We ran GGA-PBEsol on anatase-type O2Sn (remark: doubtful) and found that its atomic volume is 13.7 Å³ per atom. Experiment gives O2Sn (P42/mnm) a volume of 11.92 Å³/atom (diffraction).
We ran LDA on monoclinic InN6Sc3Y2 (Cm) and found that its hole effective mass (harmonic mean over directions) is 0.390 m₀.
We ran r²SCAN on orthorhombic InSe (Pnnm) (initial structure: P21/c) (remark: doubtful: it includes the strain energy of another functional's geometry) and found that its formation energy from the elements is -0.63 eV atom⁻¹. When InSe (phase not stated) is measured, the formation enthalpy is -118 kJ/mol (powder, 298.15 K, uncertainty 13 kJ/mol, auxiliary data not documented, oxygen combustion calorimetry).
We ran WC on marcasite FeS2 (Pnnm) (biaxially strained by +1% in the (001) plane) and found that its calculated Eg is 0.86 eV.
We ran GGA-PBE on rhombohedral AsGaInN (R3m) and found that its unit cell dimension a is 3.812 Å, its length of lattice vector c is 18.77 Å, its density ρ is 5.768 g/cm3, its average nearest-neighbor distance ⟨dNN⟩ is 2.158 Å, its minimum first-shell coordination distance d_min of Ga is 1.964 Å and its first-shell Ga bond distance (max.) is 1.964 Å.
We ran r²SCAN on rock-salt CaS (Fm-3m) (biaxially strained by -1.5% in the (001) plane) and found that its hole effective mass (harmonic mean over directions) is 0.514 m₀.
When hexagonal ordered Si0.5Sn0.5 (P63mc) (+1% axial strain in the [1-100] direction) is calculated with GGA-PBE, the lowest q = 0 optical phonon frequency ν_opt (minus sign if imaginary) is 49.82 cm⁻¹.
When orthorhombic CsF10V3 (Pmma) is calculated with PBE+U, the atomic volume is 14.2 Å³ per atom.